{"compound": "YAu4(001)", "space_group": "C2/m", "system": "9.4-Å-thick slab", "method": "PBEsol", "average DOS within approximately ±0.2 eV of the Fermi level [states/eV per atom]": 0.366}
{"compound": "Sn2Ge7Si3", "space_group": "Cm", "system": "Sn-site Bi (next to 3 Ge and 1 Si), 1 in every 6 substituted", "method": "MS-PBEl", "remark": "doubtful: it includes the strain energy of another functional's geometry", "substitutional energy [eV]": 0.9}
{"compound": "AgIn2SbTe2(010)", "space_group": "Cmc21", "system": "11.8-Å-thick slab", "method": "r2SCAN+D4", "E_vac − E_VBM [eV]": 4.9}
{"compound": "sinoite (disilicon dinitride oxide)", "system": "Si-site Na, 1 in every 12 substituted", "method": "r²SCAN", "remark": "doubtful", "highest spin magnetic moment among all atomic sites [Bohr magnetons]": 0.575}
{"compound": "SrNiGa3(100)", "space_group": "I4mm", "system": "8.5-Å-thick slab", "method": "HSE12s", "calculated bandgap [eV]": 0.0}
{"compound": "HfTi5C3", "space_group": "C2/m", "method": "r²SCAN", "lattice parameter a [Å]": 9.700, "b [Å]": 7.076, "length of lattice vector c [Å]": 7.971}
{"compound": "InGa5Te3Se3", "space_group": "Cm", "method": "rVV10", "compression modulus [GPa]": 26}
{"compound": "Ag2HgSiSe3Te(010)", "space_group": "Cm", "system": "4.2-Å-thick slab", "method": "HSE06", "average nearest-neighbor distance [Å]": 2.445, "separation of the film's two opposite outermost atomic planes [Å]": 3.736, "minimum distance between any two atoms [Å]": 2.292}
{"compound": "ordered Hf0.25Zr0.75P", "space_group": "Pm-3m", "system": "neutral P-on-Hf antisite, cell size N_atoms = 32", "method": "TASK", "average DOS within approximately ±0.4 eV of the Fermi level [states/eV per atom]": 0.414}
{"compound": "Co2IrPtAl12", "space_group": "Pm", "method": "PBEsol", "Pt–neighbour distance averaged over the 12 closest atoms [Å]": 2.712, "Ir–neighbour distance averaged over the 12 closest atoms [Å]": 2.689}
{"compound": "Zr3Pd2In", "space_group": "P4/mmm", "system": "(110) surface, 6.6 Å film", "method": "r²SCAN", "average DOS within approximately ±0.2 eV of the Fermi level [states/eV per atom]": 0.894}
{"compound": "La6NbO12", "space_group": "R-3", "system": "La-site Ca, 1 in every 12 substituted", "method": "PBEsol", "substitutional energy [eV]": 3.7}
{"compound": "LiMgFeO3", "space_group": "C2", "method": "PBEsol+U", "highest spin magnetic moment among all atomic sites [Bohr magnetons]": 4.305}
{"compound": "KNi2Sb2P2", "space_group": "Immm", "method": "MACE-MPA-0 (machine-learned potential)", "minimum optical phonon frequency ω_min at the Γ point (imaginary modes negative) [cm^-1]": 53.16}
{"compound": "Mn13Si3", "space_group": "Pm-3m", "system": "neutral Si-on-Mn antisite (site 2 of 4), cell size N_atoms = 32", "method": "PBEsol+DMFT", "largest screened d-shell local moment in the paramagnetic phase [Bohr magnetons]": 2.234, "largest instantaneous d-shell magnetic moment [Bohr magnetons]": 2.701}
{"compound": "ordered Ga0.5Al0.5Sb(100)", "space_group": "Pmn21", "system": "13.0-Å-thick slab", "method": "PBEsol", "electron affinity χ [eV]": 4.0}
{"compound": "Y5Ge4", "space_group": "C2/m", "method": "PBEsol", "formation enthalpy [eV per atom]": -0.9}
{"compound": "As2SSe2", "space_group": "C2/m", "method": "rMS-RPBEl", "median optical transition energy [eV]": 2.412}
{"compound": "Hf2VTe6", "space_group": "P-1", "method": "MS-PBEl", "average DOS within approximately ±0.4 eV of the Fermi level [states/eV per atom]": 0.346, "spin polarization ratio near the Fermi energy [%]": 38.11, "highest spin magnetic moment among all atomic sites [Bohr magnetons]": 1.794}
{"compound": "Sr2MgSb2", "space_group": "Cmc21", "system": "(100) surface, 9.5 Å film", "method": "SevenNet-0 (machine-learned potential)", "γ_surf [J m-2]": 0.6}
{"compound": "Mg2YAs2", "space_group": "P-3m1", "method": "HSE06", "calculated bandgap [eV]": 0.0}
{"compound": "yttrium indium oxide (YInO3)", "space_group": "P63cm", "system": "In-site Pd, 1 in every 6 substituted", "expt.": "undoped YInO3 (P63cm): band gap 3.8 eV (powder, diffuse reflectance edge)", "method": "PBEsol", "remark": "doubtful", "calculated max. energy gap near EF [eV]": 0.729}
{"compound": "Ni2AuSn4", "space_group": "R-3m", "system": "(11-20) surface, 8.4 Å film", "method": "BEEF-vdW", "average DOS within approximately ±0.2 eV of the Fermi level [states/eV per atom]": 0.624}
{"compound": "MoZnInF6", "space_group": "P312", "system": "neutral vacancy on the F sublattice, 27-atom supercell, referenced to the pure elements", "method": "PBEsol", "formation enthalpy [eV]": 5.0}